Calculated properties

monoclinic C$_{13}$H$_{11}$Br$_2$N$_2$Sb (Cm, no. 8), under biaxial strain of -0.8% in the (001) plane; LDA; theoretical E$_g$^dir: 2.050 eV
trigonal ScAl$_3$S$_4$F$_4$ (P3m1, no. 156), fixed Al$_3$GaS$_4$F$_4$ cell; rVV10; bulk modulus K: 40 GPa
tetragonal Sr$_2$Ca$_2$Sb$_2$S (I4/mmm, no. 139); r2SCAN; volume per atom: 33 Å^3/atom
orthorhombic Ba$_4$Ni (Fdd2, no. 43), under biaxial strain of -1% in the (001) plane; GAM; volume per atom: 54 Å^3/atom
CsHTe (P21/m); PBEsol+D4 (remark: without LO-TO splitting); highest-frequency Γ mode without LO–TO splitting: 1999 cm⁻¹
monoclinic La$_8$As$_2$Te$_4$SeS (C2/m, no. 12); BEEF-vdW; density of states within about 0.4 eV of the Fermi energy: 0.631 states/eV per atom
Sc2CI2 (P-3m1); rev-vdW-DF2; isotropic shear modulus μ (Hill approximation): 25.78 GPa; Young's modulus E in the Hill approximation: 64.30 GPa; elastic constant C$_{11}$: 134.5 GPa; elastic constant C$_{12}$: 37.06 GPa; elastic constant C$_{13}$: 10.12 GPa; elastic constant C$_{33}$: 50.57 GPa
TiMnO3 (R3c), at 7.5 GPa; LDA+U; theoretical band gap E$_g$: 2.1 eV
tetragonal W$_2$Co$_4$CuNi (P4/nmm, no. 129), fixed W$_2$Rh$_4$CuNi cell; PBEsol; density of states within about 0.4 eV of the Fermi energy: 1.190 states/eV per atom; spin polarization P close to the Fermi level: -7.86 %; highest spin magnetic moment among all atomic sites: 0.283 μB
tausonite (SrTiO$_3$), under biaxial strain of -2.4% in the (111) plane; evGW@r²SCAN; theoretical band gap E$_g$: 4.3 eV [experiment: unstrained SrTiO3 (perovskite, Pm-3m): band gap = 3.3 eV]
Ca4NiCu3 (Pmm2); TM; density of states within about 0.2 eV of the Fermi energy: 0.458 states/eV per atom
N-Nb$_2$O$_5$ (C2/m, no. 12), under biaxial strain of +1% in the (001) plane; HSE06; lattice parameter along the a axis: 28.94 Å; unit-cell edge length b: 3.822 Å; length of lattice vector c: 17.66 Å; ρ: 4.438 g/cm^3; mean nearest-neighbour distance: 1.853 Å; d$_{min}$(O–first shell): 1.737 Å [experiment: unstrained Nb2O5 (phase not stated): density = 4.55 g/cm³]